Simulation summary

Formula & Space group & Case & Theory & Remark & me* [m0] & expt. \\
\hline
As2SSe2 & R-3m & - & HSE06+D3 & - & 0.15 & - \\
xenon & P63/mmc & at a pressure of 1.5 GPa & rVV10 & - & 0.31 & - \\
Ti2ZrBa3O9 & Amm2 & (001) plane strained biaxially by -0.5% & AK13 & - & 0.87 & - \\
orthorhombic lanthanum indate & Pnma & - & DFT-PBEsol & - & 0.47 & - \\
C4Cl6 & C2/m & at a pressure of 1.5 GPa & HSE06+D3 & doubtful: two programs disagree under rVV10 & 1.26 & - \\
C6H18Cr2N12 & R-3 & at a pressure of 4 GPa & DFT (LDA) & doubtful & 3.77 & - \\
CdIn2MgCl6 & R3 & - & DFT (LDA) & - & 0.59 & - \\
C14H18Ag2Cl4N2 & C2/m & (001) plane strained biaxially by +1.5% & HISS & doubtful & 1.38 & - \\
bismuth(III) sulfide & P31c & (0001) plane strained biaxially by -1.6% & hybrid DFT (HSE06) & - & 0.24 & Bi2S3 (Pnma): electron mass 0.76 m_e (polycrystal, 3.4e+19 carriers per cm³, 295 K) \\
SrGeCl6 & R-3m & - & DFT-PBEsol & - & 0.40 & - \\
In2Al3P5 & R3m & +1.5% biaxial strain in the (10-10) plane, other dimensions held & DFT (r2SCAN) & - & 0.37 & - \\
calcium tin oxide & R-3 & (0001) plane strained biaxially by -4.5% & PBEsol+D3(BJ) & - & 0.39 & - \\